{"compound": "GaAlN2", "space_group": "R-3m", "method": "PBE", "density [g/cm³]": 5.696, "mean distance to the nearest neighbour [Å]": 2.071, "lattice constant a [Å]": 2.951, "lattice constant c [Å]": 14.46, "mean distance from the Ga site to its 6 nearest neighbours [Å]": 2.120}
{"compound": "Li5SbO5", "space_group": "C2/m", "system": "+1.5% uniaxial strain along [001]", "method": "PBEsol", "volume [Å³/atom]": 10, "experiment": "unstrained Li5SbO5 (C2/m): volume = 9.64 Å³/atom (diffraction)"}
{"compound": "chalcopyrite silver indium telluride", "method": "PET-MAD-S 1.6 (machine-learned potential)", "formation energy [eV/atom]": -0.4, "experiment": "formation enthalpy = -115 kJ/mol, or -0.298 eV per atom (at 298 K, by electromotive force measurements)"}
{"compound": "Mg2GeZnO4", "space_group": "#99", "method": "MACE-MPA-0 (machine-learned potential)", "volume [Å³/atom]": 12}
{"compound": "InGaNAs", "space_group": "#8", "method": "PET-MAD-S 1.6 (machine-learned potential)", "elastic Debye temperature [K]": 321.8}
{"compound": "rhombohedral BiAlO3", "system": "at 2.5 GPa, started as P1", "method": "PET-OMAD-S (machine-learned potential)", "enthalpy relative to the R3c structure [meV/atom]": 0.000}
{"compound": "osbornite (titanium nitride)", "method": "PBEsol", "density of states within about 0.2 eV of the Fermi level [states/eV per atom]": 0.404, "mean Fermi velocity [10⁵ m/s]": 7.331}
{"compound": "WS3 (tungsten trisulfide)", "space_group": "#191", "method": "LDA", "density of states within about 0.4 eV of the Fermi level [states/eV per atom]": 0.528}